Calculated properties

LaVNO (space group P4/mmm, No. 123) by mTASK → largest local magnetic moment (spin contribution) 2.746 μB
BaFeTeO₆ (space group P312, No. 149) by DFT (LDA) → largest local magnetic moment (spin contribution) 1.677 μB
MgV5O12 (space group C2), +1% uniaxial strain along [100] by DFT (r2SCAN) → largest local magnetic moment (spin contribution) 1.740 μB, energy relative to the unstrained structure 0.347 meV atom⁻¹, tension-positive uniaxial stress 0.852 GPa
layered perovskite Rb₂NiF₄, ferromagnetic alignment by EV93 → largest local magnetic moment (spin contribution) 1.738 μB
NiPO₄ (nickel(III) phosphate) (space group I4₁/a, No. 88), at a pressure of 6 GPa by PBEsol+SOC → largest local magnetic moment (spin contribution) 1.738 μB, magnitude of the largest atomic orbital magnetic moment 0.161 μB
CrPS₄ (chromium phosphorus tetrasulfide), 2D slab by DFT (r2SCAN) → largest local magnetic moment (spin contribution) 2.948 μB
Zn₂MnO₃ (space group P-3m1, No. 164) by DFT (r2SCAN) → largest local magnetic moment (spin contribution) 4.499 μB
C6H23N3NiO7Te (space group P-1) by rVV10+U → largest local magnetic moment (spin contribution) 1.752 μB
K2NiF4-type Sr₂VO₄, -1.5% equibiaxial strain in (100) by hybrid DFT (HSE06) (remark: doubtful: the cells may be in different spin or electronic states, so their differences needn't come from the stated change) → largest local magnetic moment (spin contribution) 0.944 μB
MnRe₂O₈ (manganese perrhenate) (space group P-3m1, No. 164), +1.5% equibiaxial strain in (0001) by OFR2 (remark: not the ground state) → largest local magnetic moment (spin contribution) 4.414 μB
Cs₂NaMnH₆ (space group P-3m1, No. 164) by hybrid DFT (HSE06) → largest local magnetic moment (spin contribution) 2.141 μB
BaFeSeO₆ (space group P312, No. 149) by r2SCAN+SOC → largest local magnetic moment (spin contribution) 1.788 μB, magnitude of the largest atomic orbital magnetic moment 0.006 μB
Sr₂RuBiO₆ (space group Fm-3m, No. 225) by MVS → largest local magnetic moment (spin contribution) 2.273 μB
Cu2SnSiF12 (space group P-1) by DFT-PBEsol → largest local magnetic moment (spin contribution) 0.787 μB
Fe₅Ir (space group Amm2, No. 38) by DFT (r2SCAN) (remark: doubtful) → largest local magnetic moment (spin contribution) 2.797 μB
Rb₂LiCrI₆ (space group P-3m1, No. 164), -0.75% equibiaxial strain in (0001) by hybrid DFT (HSE06) → largest local magnetic moment (spin contribution) 3.160 μB
Rb2LiMnH6 (space group P-3m1) by r2SCAN+rVV10 → largest local magnetic moment (spin contribution) 1.700 μB, orbital part of the moment on the most strongly magnetic element -0.010 μB
CrPt₂In (space group P4/mmm, No. 123), +2.4% equibiaxial strain in (001) by DFT-PBEsol → largest local magnetic moment (spin contribution) 3.549 μB, average in-plane normal stress (+ tensile, − compressive) 3.935 GPa
IrF4 (space group Fdd2), at 7.5 GPa by HSE12s → largest local magnetic moment (spin contribution) 0.771 μB
CdMnOS (space group Pmmn, No. 59), ↑↓↑↓ spin order by DFT (LDA) → largest local magnetic moment (spin contribution) 3.222 μB
CuSbF₆ (cuprous hexafluoroantimonate) (space group Fm-3m, No. 225) by hybrid DFT (HSE06) → largest local magnetic moment (spin contribution) 0.001 μB
CsCrTeO6 (space group P312), at 5 GPa by LAK → largest local magnetic moment (spin contribution) 1.224 μB
Pd₂CrTe₄ (space group C2/m, No. 12), ↑↓↑↓ spin order by DFT-PBEsol → largest local magnetic moment (spin contribution) 2.653 μB, magnetic energy difference ΔE vs. the FM-start calculation 22.47 meV per Cr atom, N(E) within ~0.4 eV of E_F 0.630 states/eV per atom
Cs2MgCoAg2S4 (space group C222) by hybrid DFT (HSE06) → largest local magnetic moment (spin contribution) 2.560 μB, median ħω of optical transitions 7.181 eV
Cd₃Dy (space group I4/mmm, No. 139), -2.4% [110] uniaxial strain by DFT (r2SCAN) (remark: doubtful: the cells may differ in a second way, such as a distortion that only some of them made, so their differences needn't come from the stated change) → largest local magnetic moment (spin contribution) 4.599 μB
Mn₂CoSi₃ (space group Cmmm, No. 65), +1.5% [100] uniaxial strain by DFT (r2SCAN) → largest local magnetic moment (spin contribution) 2.222 μB, tension-positive uniaxial stress 3.933 GPa
CrPt₃ (space group P6₃/mmc, No. 194), ferromagnetic alignment by DFT (r2SCAN) → largest local magnetic moment (spin contribution) 3.240 μB; vs experiment: CrPt3 (Pm-3m): ordered moment = 2.22 μB (for Cr, 300 K, ordered alloy)
ScMnAsO (space group P4/nmm), spins 90° spiral by DFT (LDA) → largest local magnetic moment (spin contribution) 1.672 μB
CsCrSO₆ (space group P312, No. 149), at the lattice parameters of CsMoSO₆ by DFT (LDA) → largest local magnetic moment (spin contribution) 1.044 μB
V₂MoSe₆ (space group P-6m2, No. 187) by rev-vdW-DF2 → largest local magnetic moment (spin contribution) 0.834 μB
Sc₃FeO₆ (space group Cmc2₁, No. 36), FM by DFT (r2SCAN) → largest local magnetic moment (spin contribution) 3.935 μB
Ba₂LaRuO₆ (space group P-1, No. 2) by hybrid DFT (HSE06) → largest local magnetic moment (spin contribution) 2.196 μB; vs experiment: ordered moment = 1.96 μB (powder, for Ru, neutron diffraction)